{"formula": "Tl2PdCl6", "sg": "Fm-3m", "case": "temperature: 600, doping: 21", "xc": "scattering in proportion to the density of states in r2SCAN with spin-orbit coupling", "S (n-type, 10²¹ cm⁻³, 600 K, 1/τ ∝ DOS) [uV/K]": -26, "Seebeck coefficient α with DOS-proportional scattering at a p-type doping level of 10²¹ cm⁻³ and 600 K [uV/K]": 256}
{"formula": "KI2O5F", "sg": "P21", "xc": "DD-r2SCANH with spin-orbit coupling", "calculated VBM–CBM gap [eV]": 5.84}
{"formula": "Li8SnO6", "sg": "R-3", "xc": "DD-RSH-CAM with spin-orbit coupling", "calculated Eg^dir − Eg (DD-RSH-CAM) [eV]": 0.01}
{"formula": "Ba3SbI3", "sg": "Pm-3m", "xc": "r2SCAN+rVV10", "formation enthalpy [eV atom⁻¹]": -1.82}
{"formula": "KBi(IO3)4", "sg": "Pnc2", "xc": "r2SCAN+rVV10", "remark": "without LO-TO splitting", "highest-frequency Γ mode without LO–TO splitting [1/cm]": 803}
{"formula": "Sr2ScO3Cl", "sg": "I4mm", "xc": "DFT-r2SCAN", "formation enthalpy [eV atom⁻¹]": -3.24}
{"formula": "Li7Pb2", "sg": "P-3m1", "xc": "DFT-r2SCAN", "cell volume per atom [Å^3/atom]": 18.5, "measured": "volume 18.66 Å³/atom (diffraction)"}
{"formula": "NiGa", "sg": "P6/mmm", "xc": "DFT-r2SCAN", "width of the hyperbolic energy window [eV]": 0.00, "CIE 1976 a,b chroma": 8, "CIE L*": 82, "colour coordinate a*": 2, "b* value": 8, "plasma energy (minimum over polarisation directions) [eV]": 3.07}
{"formula": "CaNiZnSi2", "sg": "I-4m2", "xc": "DFT-r2SCAN", "ρph(300 K) along the best-conducting direction (r2SCAN) [μΩ-cm]": 10.56, "r2SCAN electrical resistivity anisotropy ratio (max/min)": 1.19, "electrical resistivity due to phonon scattering at 77 K, calculated with Ziman's formula and the r2SCAN functional [μΩ-cm]": 1.51, "temperature coefficient of resistivity (TCR) due to electron-phonon scattering at 300 K, calculated with r2SCAN [% per K]": 0.39, "Drude relaxation time at 300 K [fs]": 17.2, "r2SCAN plasma frequency [eV]": 4.91}
{"formula": "NbP3O10", "sg": "P1", "xc": "DFT-r2SCAN", "formation enthalpy [eV atom⁻¹]": -2.34}
{"formula": "Sc2Ru6C", "sg": "Fm-3m", "xc": "DFT (LDA)", "net magnetization [μ_B/atom]": 0.00}
{"formula": "Th2AsO5F", "sg": "P-1", "xc": "r2SCAN, of the electrons alone, at long wavelengths", "refractive index n": 1.921, "linear birefringence": 0.119}